{"compound": "Mg3ZnO4", "space_group": "Cmmm", "method": "PET-OMat-S (machine-learned potential)", "volume [Å³/atom]": 10}
{"compound": "ordered Mg₀.₅Zn₀.₅O", "space_group": "R3̄m", "method": "DFT-LDA", "mean electron mass [m_e]": 0.27}
{"compound": "CSZr₂ MAX phase", "system": "+2.4% biaxial strain in the (11-20) plane", "method": "DFT-LDA", "density of states within about 0.2 eV of the Fermi level [states/eV per atom]": 0.204}
{"compound": "B₇GaN₈", "space_group": "Imm2", "system": "at 1 GPa", "method": "r²SCAN+D4", "volume [Å³/atom]": 9}
{"compound": "iron åkermanite (Ca₂FeO₇Si₂)", "method": "r²SCAN", "largest spin moment on one atom [μB]": 3.580}
{"compound": "ordered Cd₀.₂₅Hg₀.₇₅I₂", "space_group": "P4̄2m", "method": "PBE+D3(BJ)", "mean electron mass [m_e]": 0.20}
{"compound": "BiIn", "space_group": "R3̄m", "method": "GGA-PBE", "density of states within about 0.2 eV of the Fermi level [states/eV per atom]": 0.562}
{"compound": "HfTaC", "space_group": "R3m", "method": "SevenNet-0 (machine-learned potential)", "shear modulus (Hill average) [GPa]": 58.48, "Young's modulus (Hill average) [GPa]": 160.3, "elastic constant C11 [GPa]": 317.9, "elastic constant C12 [GPa]": 149.9, "elastic constant C13 [GPa]": 154.5, "elastic constant C33 [GPa]": 307.8}
{"compound": "ordered Mo₀.₅W₀.₅O₃", "space_group": "P4/mmm", "method": "HSE06@PBE", "theoretical band gap [eV]": 1.8}
{"compound": "AgGaZr2O6", "space_group": "P4/mmm", "method": "GGA-PBEsol", "volume [Å³/atom]": 13}
{"compound": "wurtzite SZn", "system": "+1.5% uniaxial strain along [1-100]", "method": "DFT-LDA", "theoretical band gap [eV]": 1.8, "experiment": "unstrained SZn (2H, P63mc): band gap = 3.91 eV (2 K, gap at Gamma)"}
{"compound": "C₂HfSi", "space_group": "P6₃mc", "system": "-0.8% biaxial strain in the (0001) plane", "method": "GGA-PBEsol", "lattice constant a [Å]": 3.315, "lattice constant c [Å]": 10.81, "density [g/cm³]": 7.445, "mean distance to the nearest neighbour [Å]": 1.942, "shortest distance from Hf to its first shell of neighbours [Å]": 2.071, "longest distance from Hf to its first shell of neighbours [Å]": 2.228}
{"compound": "lanarkite-type MoO₅Pb₂", "system": "+3% uniaxial strain along [100], other dimensions held", "method": "GGA-PBEsol", "energy relative to the unstrained cell [meV/atom]": 2.610, "uniaxial stress, positive in tension [GPa]": 2.047}
{"compound": "V4Ni4B2Si5", "space_group": "I4/mmm", "method": "GGA-PBE", "volume [Å³/atom]": 11}
{"compound": "SeZn", "space_group": "P4/nmm", "method": "r²SCAN+D3(BJ)", "volume [Å³/atom]": 22, "experiment": "SeZn (F-43m): volume = 22.76 Å³/atom (diffraction)"}
{"compound": "ordered NbAs₀.₅P₀.₅", "space_group": "Imm2", "method": "PET-OMAD-S (machine-learned potential)", "volume [Å³/atom]": 16}